{"compound": "RuCo₂PdSi₈", "space_group": "Pmmm", "system": "at 16 GPa", "method": "DFT (PBE)", "atomic volume [Å³ per atom]": 13.0}
{"compound": "MgAl2CSi", "space_group": "P3m1", "system": "at 3 GPa", "method": "DFT (PBE)", "atomic volume [Å³ per atom]": 14.9}
{"compound": "Ta6GeSi", "space_group": "Pm-3", "system": "+0.5% biaxial strain in the (110) plane", "method": "SevenNet-0 (machine-learned potential)", "atomic volume [Å³ per atom]": 17.2}
{"compound": "GaAlPAs", "space_group": "R3m", "system": "-0.5% biaxial strain in the (11-20) plane", "method": "PET-OMAD-S (machine-learned potential)", "atomic volume [Å³ per atom]": 21.4}
{"compound": "NbS₂", "space_group": "P6₃/mmc", "method": "GFN1-xTB (tight binding)", "atomic volume [Å³ per atom]": 15.6}
{"compound": "hexagonal LiO", "system": "+1.5% biaxial strain in the (0001) plane", "method": "DFT (r2SCAN)", "atomic volume [Å³ per atom]": 8.4, "measured": "unstrained LiO (P63/mmc): volume = 8.37 Å³/atom (diffraction)"}
{"compound": "TiO2-II", "space_group": "Pbcn", "system": "-1% biaxial strain in the (010) plane", "method": "Buckingham (force field)", "atomic volume [Å³ per atom]": 9.9, "measured": "unstrained TiO2 (P42/mnm): volume = 10.38 Å³/atom (diffraction)"}
{"compound": "Ba4SbNbS8", "space_group": "C2/m", "method": "DFT (PBE)", "atomic volume [Å³ per atom]": 28.1}
{"compound": "In₂AlP₂As", "space_group": "P3m1", "method": "DFT (PBE)", "atomic volume [Å³ per atom]": 25.4}
{"compound": "WMo2", "space_group": "P-3m1", "system": "+3% uniaxial strain along [0001]", "method": "DFT (PBEsol)", "atomic volume [Å³ per atom]": 15.6}
{"compound": "Pb₂ZrTiO₆", "space_group": "I4mm", "method": "MACE-MPA-0 (machine-learned potential)", "atomic volume [Å³ per atom]": 14.2}
{"compound": "TaW", "space_group": "Cmmm", "system": "-1.2% biaxial strain in the (100) plane", "method": "EAM (force field)", "atomic volume [Å³ per atom]": 16.6}